Simulation summary

rhombohedral Rb2LuGaBr6 in R-3, rhombohedral | r²SCAN | atomic volume: 36 Å³/atom
rhombohedral NiB4 in R-3m, rhombohedral, (0001) biaxial strain, ε = +1% | PBEsol | atomic volume: 7 Å³/atom
B-Ta2O5 in C2/c, monoclinic, at a pressure of 3 GPa | PBEsol | atomic volume: 12 Å³/atom [experiment: Ta2O5 (Pmmm) at ambient pressure: volume 12.73 Å³/atom (diffraction)]
monoclinic Mg2Hg4SeS5 in Cm, monoclinic | PET-OMat-S (machine-learned potential) | atomic volume: 26 Å³/atom
orthorhombic ordered In0.2Ga0.4Al0.4N in Imm2, orthorhombic | PET-MAD-S 1.6 (machine-learned potential) | atomic volume: 12 Å³/atom
hexagonal Ti3Mo3Ge2Si in P-62m, hexagonal | SevenNet-0 (machine-learned potential) | atomic volume: 16 Å³/atom
rhombohedral ordered In0.4Ga0.6P0.8Sb0.2 in R3m, rhombohedral, (0001) biaxial strain, ε = +1.6% | r²SCAN+D3(BJ)-ATM | atomic volume: 24 Å³/atom
tetragonal Nb2CoAl8 in P4/mmm, tetragonal | MACE-MPA-0 (machine-learned potential) | atomic volume: 15 Å³/atom
tetragonal VIrGa in I4mm, tetragonal | HSE06 | atomic volume: 14 Å³/atom
A15 V3Si, ε_[110] = -2%, uniaxial | PBEsol | atomic volume: 13 Å³/atom [experiment: unstrained V3Si (Pm-3n): volume 13.24 Å³/atom (diffraction)]
tetragonal Zr3CoZn2 in P4/mmm, tetragonal | r²SCAN (remark: not the ground state; doubtful) | atomic volume: 17 Å³/atom
cubic Cs2RbWF6 in Fm-3m, cubic | r²SCAN+D3(BJ)+SOC | atomic volume: 20 Å³/atom
paramontroseite VO2 in Pnma, orthorhombic | PBEsol | atomic volume: 10 Å³/atom [experiment: volume 11.21 Å³/atom (diffraction)]
anatase-type ZrO2 in I4_1/amd, tetragonal, at a pressure of 8 GPa | rigid-ion Morse (force field) | atomic volume: 14 Å³/atom [experiment: ZrO2 (P21/c) at ambient pressure: volume 11.88 Å³/atom (diffraction)]
tetragonal Fr2K2OBrCl in I4mm, tetragonal | PBEsol | atomic volume: 35 Å³/atom
spinel Mg2GeO4 | r²SCAN-L | atomic volume: 10 Å³/atom [experiment: volume 10.01 Å³/atom (diffraction)]